First-principles data

Mn2Na7KO6 (C2/m)
functional: PBE+U
lattice parameter a: 11.39 angstrom
b-axis lattice constant: 4.280 angstrom
unit cell dimension c: 11.16 angstrom
∠(a, c) of the conventional cell: 92.80 °

Zn2Cd2SeTe3 (R3m), -1.2% biaxial strain in the (0001) plane
functional: PBE
lattice parameter a: 4.398 angstrom
unit cell dimension c: 44.04 angstrom
volumetric mass density: 5.519 g/cm³
average nearest-neighbor distance: 2.645 angstrom
shortest center-to-vertex distance in the Cd coordination polyhedron: 2.693 angstrom
maximum first-shell bond length around cadmium: 2.861 angstrom

PtIrGeSi (Pm), +0.5% biaxial strain parallel to (010)
functional: PBE
lattice parameter a: 5.597 angstrom
b-axis lattice constant: 3.619 angstrom
unit cell dimension c: 6.204 angstrom
volumetric mass density: 12.90 g/cm³
average nearest-neighbor distance: 2.456 angstrom
shortest center-to-vertex distance in the Ge coordination polyhedron: 2.476 angstrom

WZrO5 (Pmm2), under an applied pressure of 10 GPa
functional: PBE
lattice parameter a: 3.772 angstrom
b-axis lattice constant: 7.439 angstrom
unit cell dimension c: 6.273 angstrom
volumetric mass density: 6.699 g/cm³
average nearest-neighbor distance: 1.887 angstrom
shortest center-to-vertex distance in the Zr coordination polyhedron: 1.952 angstrom

γ-titanium monohydride (P4_2/mmc)
functional: PBE
lattice parameter a: 2.947 angstrom
unit cell dimension c: 4.595 angstrom
volumetric mass density: 4.067 g/cm³
average nearest-neighbor distance: 1.868 angstrom

AlGaIn2N4 (Cm)
functional: PBE
lattice parameter a: 12.50 angstrom
b-axis lattice constant: 3.366 angstrom
unit cell dimension c: 5.830 angstrom
volumetric mass density: 5.852 g/cm³
average nearest-neighbor distance: 1.982 angstrom
∠(a, c) of the conventional cell: 117.8 °

LiNa3Cl3I (R3m)
functional: PBEsol
lattice parameter a: 4.020 angstrom
unit cell dimension c: 39.65 angstrom
volumetric mass density: 2.776 g/cm³
average nearest-neighbor distance: 2.804 angstrom
shortest center-to-vertex distance in the I coordination polyhedron: 3.096 angstrom
maximum first-shell bond length around iodine: 3.096 angstrom

IrPd3Si4 (Pm), +1.5% uniaxial strain along [001]
functional: PBE
lattice parameter a: 5.597 angstrom
b-axis lattice constant: 3.424 angstrom
unit cell dimension c: 6.241 angstrom
volumetric mass density: 8.660 g/cm³
average nearest-neighbor distance: 2.437 angstrom
shortest center-to-vertex distance in the Pd coordination polyhedron: 2.424 angstrom

27R-SiC (R3m), -0.75% uniaxial strain along [1-100]
functional: PBE
lattice parameter a: 3.078 angstrom
unit cell dimension c: 68.39 angstrom
volumetric mass density: 3.189 g/cm³
average nearest-neighbor distance: 1.887 angstrom
shortest center-to-vertex distance in the C coordination polyhedron: 1.886 angstrom
maximum first-shell bond length around carbon: 1.904 angstrom
experiment: unstrained SiC (27R, R3m): a = 3.073, c = 67.86 Å, density = 3.21 g/cm³

ZrHfGe2O8 (I-4m2), -3% biaxial strain parallel to (001)
functional: PBEsol
lattice parameter a: 6.477 angstrom
unit cell dimension c: 6.388 angstrom
volumetric mass density: 6.728 g/cm³
average nearest-neighbor distance: 1.790 angstrom
shortest center-to-vertex distance in the Ge coordination polyhedron: 1.738 angstrom
maximum first-shell bond length around germanium: 1.739 angstrom

ZnMgO2 (R-3m), -1.5% biaxial strain parallel to (0001)
functional: LDA
lattice parameter a: 2.929 angstrom
unit cell dimension c: 14.59 angstrom
volumetric mass density: 5.593 g/cm³
average nearest-neighbor distance: 2.072 angstrom
shortest center-to-vertex distance in the Zn coordination polyhedron: 2.104 angstrom
maximum first-shell bond length around zinc: 2.104 angstrom

orthorhombic chromium vanadate, under uniaxial strain of -1.5% in the [001] direction
functional: PBE
lattice parameter a: 5.604 angstrom
b-axis lattice constant: 8.377 angstrom
unit cell dimension c: 6.012 angstrom
volumetric mass density: 3.929 g/cm³
average nearest-neighbor distance: 1.764 angstrom
shortest center-to-vertex distance in the O coordination polyhedron: 1.668 angstrom
experiment: CrVO4 (Cmcm): a = 5.589, b = 8.252, c = 5.993 Å (on the paper's own axes)

α-WB (I41/amd)
functional: r2SCAN
lattice parameter a: 3.133 angstrom
unit cell dimension c: 16.90 angstrom
volumetric mass density: 15.59 g/cm³
average nearest-neighbor distance: 2.103 angstrom
shortest center-to-vertex distance in the W coordination polyhedron: 2.320 angstrom
maximum first-shell bond length around tungsten: 2.484 angstrom
experiment: a = 3.115, c = 16.93 Å (α, MoB type), density = 15.74 g/cm³ (δ, tetragonal)

Ga3InSe4 (P3m1)
functional: PBE+D3(BJ)
lattice parameter a: 3.833 angstrom
unit cell dimension c: 16.09 angstrom
volumetric mass density: 5.189 g/cm³
average nearest-neighbor distance: 2.514 angstrom

InAg (P-3m1), +3% biaxial strain parallel to (0001)
functional: r2SCAN
lattice parameter a: 3.300 angstrom
unit cell dimension c: 9.256 angstrom
volumetric mass density: 8.472 g/cm³
average nearest-neighbor distance: 2.895 angstrom
shortest center-to-vertex distance in the Ag coordination polyhedron: 2.837 angstrom
maximum first-shell bond length around silver: 3.300 angstrom

Al2GaInO6 (Cm), +1.5% biaxial strain parallel to (100)
functional: PBE
lattice parameter a: 12.30 angstrom
b-axis lattice constant: 3.141 angstrom
unit cell dimension c: 6.038 angstrom
volumetric mass density: 4.905 g/cm³
average nearest-neighbor distance: 1.874 angstrom
shortest center-to-vertex distance in the O coordination polyhedron: 1.784 angstrom